Computed values

Crystal	Symmetry	Method	Cell volume per atom [Å³ per atom]	lab value
Mg$_3$S$_3$Cl$_4$	Cm, #8	r2SCAN	23.0	-
K$_8$H$_2$(OH)	P4/nmm, #129	r2SCAN+rVV10	43.6	-
Ca3SiO5	P4/ncc	r2SCAN	13.2	Ca3SiO5 (Cm): volume = 13.36 Å³/atom (diffraction)
Cs$_4$Rb$_8$Cu$_{12}$V$_7$SbO$_{32}$	R3m, #160	r2SCAN	18.3	-
anilite (Cu$_7$S$_4$)	-	r2SCAN	15.2	volume = 15.48 Å³/atom (diffraction)
CsUO$_3$ (cesium uranium oxide)	Pm$\bar{3}$m, #221	r2SCAN	16.9	-
PtSe$_4$ (platinum selenide)	P2$_1$/c, #14	rev-vdW-DF2	22.4	-
Sr$_4$Zr$_3$N$_5$ (strontium zirconium nitride)	R$\bar{3}$m, #166	r2SCAN	18.2	-